Computed values

Al$_{4}$TeSe$_{2}$S (P3m1); rev-vdW-DF2; mean atomic volume: 25.8 Å³/atom
Al$_{3}$B$_{2}$Sb$_{5}$ (I$\bar{4}$m2), ε$_{biax}$ = -4.5% in the (001) plane; PET-MAD-S 1.6+D3(BJ) (machine-learned potential); mean atomic volume: 22.9 Å³/atom
delafossite CuGaO2 (R-3m); SOGGA11; mean atomic volume: 11.2 Å³/atom; vs experiment: volume 11.32 Å³/atom (diffraction)
In$_{3}$Mg$_{4}$Ge (P4/mmm); AM05; mean atomic volume: 21.8 Å³/atom
Sc4PAsBi2 (Imma), C2/m order with 62% unlike pairs; r2SCAN; mean atomic volume: 23.3 Å³/atom
GeSi$_{13}$ (Cm), at p = 0.5 GPa; r2SCAN; mean atomic volume: 20.2 Å³/atom
ordered Al$_{0.5}$Ga$_{0.5}$Te (Cm), ε$_{biax}$ = +3% in the (001) plane; HSE06+D3; mean atomic volume: 32.7 Å³/atom
Ta2Ru7Co (P3m1); r2SCAN; mean atomic volume: 14.2 Å³/atom
Pt$_{2}$CoTi$_{3}$Si$_{3}$ (P3m1), ε$_{biax}$ = -2% in the (0001) plane; PET-OMAD-S (machine-learned potential); mean atomic volume: 15.8 Å³/atom
InIrS$_{4}$ (P2/m); PBEsol; mean atomic volume: 18.8 Å³/atom
PdRuMn$_{6}$ (Pm$\bar{3}$); r2SCAN (remark: not the ground state; doubtful); mean atomic volume: 14.8 Å³/atom
Cu$_{2}$YAs$_{2}$ (P$\bar{3}$m1); r2SCAN; mean atomic volume: 18.6 Å³/atom
Na2OsCl6 (R-3), -0.5% biaxial strain in the (0001) plane; rVV10; mean atomic volume: 23.3 Å³/atom
titanium digermanide (I4/mmm); WC; mean atomic volume: 15.8 Å³/atom; vs experiment: TiGe2 (Fddd): volume 15.97 Å³/atom (diffraction)
C$_{8}$H$_{8}$O$_{2}$S$_{2}$ (P$\bar{1}$); r2SCAN+D3(BJ); mean atomic volume: 10.1 Å³/atom; vs experiment: volume 10.90 Å³/atom (293 K, diffraction)
Al$_{2}$In$_{3}$N$_{4}$As (Imm2), ε$_{biax}$ = -0.8% in the (001) plane; GAM; mean atomic volume: 16.0 Å³/atom
GaCuPtSc (F$\bar{4}$3m); PBEsol; mean atomic volume: 15.1 Å³/atom
Sr2YScPd4Zn4 (C2/m); PBEsol; mean atomic volume: 20.8 Å³/atom
InCs$_{2}$Sb (P2$_{1}$/m), -0.5% uniaxial strain parallel to [010]; HSE06; mean atomic volume: 49.9 Å³/atom
SnLi$_{2}$MgS$_{4}$ (P$\bar{4}$2m); HSE06; mean atomic volume: 22.0 Å³/atom
GaCoCrRu (F$\bar{4}$3m); r2SCAN-L; mean atomic volume: 12.5 Å³/atom
Tl$_{6}$Co$_{5}$Mn (Cmmm), ε$_{biax}$ = +2% in the (001) plane; r2SCAN (remark: doubtful); mean atomic volume: 18.0 Å³/atom
V2PdNi3 (P4/mmm); PET-OMat-S (machine-learned potential); mean atomic volume: 12.3 Å³/atom
NiTe$_{2}$O$_{6}$F$_{2}$ (P$\bar{3}$); rev-vdW-DF2; mean atomic volume: 13.2 Å³/atom
Ni$_{4}$Pd$_{4}$Si$_{3}$Ge (I4mm); r2SCAN; mean atomic volume: 12.8 Å³/atom
MnCuSr$_{2}$O$_{3}$Se (P4/nmm); PBEsol; mean atomic volume: 14.9 Å³/atom
IrTi$_{2}$WO$_{8}$ (Cmm2), -0.75% uniaxial strain parallel to [001]; r2SCAN; mean atomic volume: 10.8 Å³/atom
Ta5Cr4 (I4/mmm), -3% biaxial strain in the (110) plane; r2SCAN; mean atomic volume: 14.7 Å³/atom
CuPdV$_{2}$S$_{4}$ (P312); PET-MAD-S 1.6 (machine-learned potential); mean atomic volume: 16.0 Å³/atom
sodium indate (R$\bar{3}$m); r2SCAN; mean atomic volume: 12.4 Å³/atom
PbMg$_{5}$SSe$_{5}$ (R3); LDA; mean atomic volume: 26.6 Å³/atom
Ta3Nb2Ni (Cmmm); PBEsol; mean atomic volume: 16.4 Å³/atom